Calculated properties

PET-OMAD-S+D3(BJ) (machine-learned potential) gives Ba2SSe in R-3m, No. 166 (-2.4% axial strain in the [0001] direction) an atomic volume of 32 Å^3/atom.
DFT-HSE06 predicts that Heusler FeCo2Ge in Fm-3m, No. 225 has an atomic volume of 12 Å^3/atom.
DFT-PBEsol gives LiInSeS in I2_12_12_1, No. 24 an atomic volume of 24 Å^3/atom.
DFT-PBEsol predicts that Ca6HfSe2S6 in Fm-3m, No. 225 has an atomic volume of 24 Å^3/atom.
HSE06+D3(BJ) gives La4AsPBr4 in C2/m, No. 12 an atomic volume of 30 Å^3/atom.
DFT (LDA) gives AgBi3S6 in P-1, No. 2 an atomic volume of 23 Å^3/atom.
DFT-HSE06 gives Al2CO in R-3m, No. 166 ((11-20)-plane biaxial strain: +1%) an atomic volume of 10 Å^3/atom.
DFT-PBEsol predicts that Al4AsBi3 in P-43m, No. 215 has an atomic volume of 29 Å^3/atom.
DFT-HSE06 gives Be2SSe in P-4m2 (at 3 GPa) an atomic volume of 15 Å^3/atom.
SevenNet-0 (machine-learned potential) predicts that GaAl3P2Sb2 in R3m, No. 160 has an atomic volume of 25 Å^3/atom.
Measurements on VIr (P4/mmm) find a volume of 14.00 Å³/atom (diffraction). OFR2 predicts that L10 VIr in P4/mmm, No. 123 has an atomic volume of 14 Å^3/atom.
optB86b-vdW predicts that Hf3PtZn2 in P-3m1, No. 164 has an atomic volume of 18 Å^3/atom.
rev-vdW-DF2 gives AsSeBr in P2_1/m, No. 11 an atomic volume of 27 Å^3/atom.
PET-OMAD-S (machine-learned potential) gives Al4PAs3 in R3m, No. 160 ((0001)-plane biaxial strain: +1%) an atomic volume of 23 Å^3/atom.
DFT-PBEsol predicts that TaRuRhAl in I-4m2, No. 119 has an atomic volume of 15 Å^3/atom.
vdW-DF2 predicts that Mg2TeS in P-4m2 has an atomic volume of 30 Å^3/atom.